Compound	Symmetry	Case	expt.	Theory	Volume [Å³/atom]
Au2Nb	I4/mmm	-	Au2Nb (P6/mmm): volume = 16.69 Å³/atom (diffraction)	PET-OMAD-S (machine-learned potential)	17.0
CaMg2Se3	Immm	-	-	PET-MAD-S 1.6 (machine-learned potential)	22.5
aluminum phosphate (AlPO4)	Cmcm	-	AlPO4 (P3221): volume = 12.88 Å³/atom (298 K, diffraction)	DFT-HSE06	9.7
Ca2Bi2O7	C2/m	-	-	r²SCAN+D3(BJ)	17.2
S3Se7SnW4	P3m1	-	-	vdW-DF3-opt2	20.6
Al3NiRh2	P4/mmm	-	-	r²SCAN+rVV10	12.7
dinickel germanide (Ni2Ge)	P6_3/mmc	under biaxial strain of +2% in the (0001) plane	-	DFT (LDA)	11.5
AgGa3In2S4Se4	P2	-	-	OFR2	24.2
B3Ca4LaO10	Cm	under an applied pressure of 10 GPa	B3Ca4LaO10 (Cm) at ambient pressure: volume = 13.01 Å³/atom (diffraction)	DFT-PBEsol	11.7
Hg4SiGe3Se4	Cm	-	-	DFT (LDA)	23.0
La2Te2S	R-3m	-	-	PET-OMat-S+D3(BJ) (machine-learned potential)	33.7
PdRuSi2Zr	I-4m2	-	-	DFT (LDA)	15.0
Ga2B4As3N3	P3m1	-	-	DFT-PBEsol	11.1
In2O6Zn3	R3m	under biaxial strain of +1.5% in the (0001) plane	-	DFT-HSE06	13.0
SnZn2Zr3	P4/mmm	-	-	DFT-r2SCAN	19.6
AgZn2Zr	Amm2	-	-	DFT-PBEsol	16.6